DFT (PBEsol) predicts that TaV2W3 [Cmmm, No. 65] has a calculated electronic band gap of 0.0 eV.
DFT (PBE) gives RbAsF6 [R-3] an average volume per atom of 18 A^3/atom.
DFT (PBE) gives a sheet of ordered MoS1.5Se0.5 (+1% in-plane biaxial strain) a me* of 0.46 m_e.
PET-MAD-S 1.6 (machine-learned potential) predicts that WS3 [P6/mmm, No. 191] has a single-crystal elastic constant C44 of 18.08 GPa, a Poisson's ratio νH in the Hill approximation of 0.296, a speed of sound (longitudinal, polycrystalline) of 5.654 km s⁻¹, a transverse elastic wave velocity in the polycrystal of 3.041 km s⁻¹ and a Debye temperature derived from elastic moduli of 336.6 K.
WC predicts that LaCrGe3 [P6_3/mmc, No. 194] has an average volume per atom of 19 A^3/atom. As measured, it has a volume of 19.20 Å³/atom (295 K, diffraction).
DFT (PBEsol) gives Ta2CuAl [Pmmm, No. 47] a density of states within about 0.2 eV of the Fermi energy of 0.532 states/eV per atom.
DFT (PBE) gives VRu3B4 [P6_3/m, No. 176] a largest local magnetic moment (spin contribution) of 0.000 μB.
AM05 gives AuHgPb8 [C222, No. 21] (at the lattice parameters of AuHgSn8) (remark: doubtful) a density of states at the Fermi level of 0.283 states/eV per atom.
DFT (PBEsol) gives rutile WO2 [P42/mnm] (+1.2% biaxial strain in the (001) plane) an elastic strain energy of 6.553 meV atom⁻¹ and a mean in-plane stress σ∥ (positive = tensile) of 8.207 GPa.
PET-OMat-S (machine-learned potential) predicts that W5MoN6 [P-6m2, No. 187] (remark: without LO-TO splitting) has a highest optical phonon frequency at Γ of 470 cm⁻¹.
DFT (PBEsol) predicts that WTaSe4 [P-6m2, No. 187] (remark: doubtful: it includes the strain energy of another functional's geometry) has an enthalpy of formation of -0.7 eV atom⁻¹.
MACE-MPA-0 (machine-learned potential) predicts that TaGaP [P-62m] has an enthalpy of formation of -0.3 eV atom⁻¹.